Simulation summary

[HSE06+D3(BJ)] Bi₂STe₂ (space group C2/m): mean atomic volume = 29.5 Å³/atom; vs lab value: Bi2STe2 (R-3m): volume 32.29 Å³/atom (diffraction)
[r2SCAN+rVV10] GeS (germanium monosulfide) (space group P3m1), biaxially strained by +2% in the (0001) plane, cell otherwise fixed: lowest Γ-point phonon frequency excluding acoustic modes (imaginary reported as negative) = 234.7 cm⁻¹
[r2SCAN+D3(BJ)] Pt₃Se₁₀SnZr (space group P3m1), 1.5 GPa: lowest Γ-point phonon frequency excluding acoustic modes (imaginary reported as negative) = 20.68 cm⁻¹
[MACE-MPA-0 (machine-learned potential)] AuBi₃Ni (space group P2₁/m), +4.5% [010]/[001] shear strain (remark: without LO-TO splitting): highest optical phonon frequency at Γ = 175 cm⁻¹
[PET-MAD-S 1.6 (machine-learned potential)] As₃CuSn₂ (space group Cc): mean atomic volume = 25.6 Å³/atom
[DFT-PBEsol] GaRuZn (space group Cmcm): electrical resistivity at 300 K = 41.6 uOhm cm
[DFT (r2SCAN)] CdCN₂ (cadmium cyanamide) (space group R3̄m), +0.5% equibiaxial strain in (0001): unit cell dimension a = 3.565 Å, c-axis length = 14.50 Å, volumetric mass density = 4.756 g/cm^3, average distance from each atom to its closest neighbor = 1.515 Å, shortest N–neighbor distance in the first coordination shell = 1.228 Å, longest N–neighbour distance in the first coordination sphere = 1.228 Å; vs lab value: unstrained CdCN2 (R-3m): a = 3.532, c = 14.555 Å (diffraction)
[OFR2] In3BN2P2 (space group P-4m2): mean density of states in a window of roughly ±0.2 eV centred on E_F = 0.113 states/eV per atom
[MACE-MPA-0 (machine-learned potential)] ordered Sc₀.₄In₀.₄Ga₀.₂N (space group R3̄m): G_Hill = 91.78 GPa, polycrystalline Young's modulus (Hill) = 235.1 GPa, elastic stiffness constant C11 = 332.6 GPa, elastic stiffness constant C12 = 129.8 GPa, elastic stiffness constant C13 = 84.87 GPa, elastic stiffness constant C33 = 346.9 GPa
[hybrid DFT (HSE06)] CsMgBeCl5 (space group P1): polycrystalline transverse sound velocity = 1.397 km/s, Debye temperature (elastic) = 147.2 K
[vdW-DF3-opt2] Ba₉Se₂Te (space group C2/m): formation energy = -0.89 eV atom⁻¹
[SevenNet-0 (machine-learned potential)] CaAl2Si2-type As₂BaMg₂: mean atomic volume = 27.7 Å³/atom
[DFT (r2SCAN)] AlIn₂N₃ (space group P3̄m1), 3 GPa (remark: without LO-TO splitting): highest optical phonon frequency at Γ = 643 cm⁻¹
[TPSSh] ScZn3GaSe6 (space group R3m): computed band-gap energy = 0.26 eV
[rVV10] Nb₂ReS₈Zr (space group P3m1), -0.8% equibiaxial strain in (0001): (0001) out-of-plane strain = 0.254 %
[DFT-PBEsol] Pt₈Ti (space group I4/mmm): mean density of states in a window of roughly ±0.2 eV centred on E_F = 0.903 states/eV per atom